Simulation summary

C6H8N2Te2 (P21/c), at 4.5 GPa by HSE06+D3(BJ) => D(E) averaged from about 0.4 eV below to about 0.4 eV above EF 0.073 states/eV per atom
ScAg₂InS₄ (P2/m, monoclinic) by HSE06 hybrid DFT => calculated Eg^dir 2.563 eV, median optical excitation energy 6.243 eV
InV4NiSe8 (F-43m) by DFT (PBEsol) => magnetic moment per atom 0.36 μB/atom
Si₄Ge₃Sn (Amm2, orthorhombic), at a pressure of 4 GPa by GFN1-xTB (tight binding) => atomic volume 22.8 Å^3/atom
Co₄Si (I4/m, tetragonal), FM by MVS => calculated energy gap 0.00 eV
VNi₇ (Fm3̄m, cubic) by PET-OMat-S (machine-learned potential) (remark: without LO-TO splitting) => top zone-centre optical mode 297 cm^-1
Pd₃In₂Sn₃ (R3̄m, rhombohedral), at a pressure of 20 GPa by r2SCAN+rVV10+SOC => atomic volume 17.3 Å^3/atom
fluorite-type PtSn₂, -1.5% isotropic strain within the (111) plane by r2SCAN meta-GGA => D(E) averaged from about 0.2 eV below to about 0.2 eV above EF 0.318 states/eV per atom, average vF 9.009 10⁵ m/s, strain-induced change in total energy 3.048 meV atom⁻¹, average in-plane stress (tensile positive) -1.540 GPa
Li₂MgCdN₂ (R3m, rhombohedral) by PBEsol+SOC => directionally averaged hole effective mass (harmonic mean) 0.349 m_0
CaMnF₆ (R3̄, rhombohedral) by rSCAN => magnetic moment per atom 0.38 μB/atom
pyrite-type SiN₂, +1.2% uniaxial deformation along [001] by HSE06+BSE => refractive index at 589 nm including excitonic effects 2.340
Hf₃NbC₃N (Amm2, orthorhombic) by PET-MAD-S 1.6 (machine-learned potential) => softest optical mode frequency at q = 0 (negative if unstable) 115.2 cm^-1
V₂RhS₄Se₂ (P3m1, trigonal) by HSE06 hybrid DFT => magnetic moment per atom 0.23 μB/atom
C₅H₄N₂O₂ (P2₁/m, monoclinic), -1% uniaxial deformation along [010] by r2SCAN+D3(BJ) (remark: doubtful) => electron effective mass m* 2.99 m_0
BaCa₂Zn₂CdIn (R3m, rhombohedral) by SG4 => D(E) averaged from about 0.2 eV below to about 0.2 eV above EF 0.697 states/eV per atom
GeTiS₂Te₂ (P3̄m1, trigonal) by RPA@r2SCAN => E_form -0.53 eV per atom
CaZrSe₃ (Pnma, orthorhombic) by PET-OMAD-S (machine-learned potential) => E_form -1.57 eV per atom
WSe2 (P-6m2), at 4 GPa by r2SCAN+D3(BJ) => atomic volume 20.7 Å^3/atom; vs observed: WSe2 (P63/mmc) at ambient pressure: volume 20.26 Å³/atom (diffraction)
TiZr₂Se₃Te₃ (P3m1, trigonal), in the HfZr₂Se₃Te₃ lattice by rev-vdW-DF2 => D(E) averaged from about 0.2 eV below to about 0.2 eV above EF 0.424 states/eV per atom
Ag₄Co (Ibam, orthorhombic) by EAM (force field) (remark: without LO-TO splitting) => top zone-centre optical mode 291 cm^-1
LaSn₂BiO₆ (R3̄, rhombohedral), +1.5% uniaxial deformation along [112̄0], cell otherwise fixed by HSE06@PBE (remark: doubtful: the k-points may have missed a band edge, or a crossing of bands) => calculated energy gap 2.19 eV
C₂₂H₁₅F₂O₆P (P1, triclinic) by DD-RSH-CAM => calculated energy gap 6.40 eV
Rb₂GeClBr₅ (I4mm, tetragonal), +0.8% isotropic strain within the (001) plane by GLLB-SC (remark: doubtful) => directionally averaged hole effective mass (harmonic mean) 1.496 m_0
Ga₂B₂N₃P (P3m1, trigonal) by r2SCAN+rVV10 => D(E) averaged from about 0.2 eV below to about 0.2 eV above EF 0.127 states/eV per atom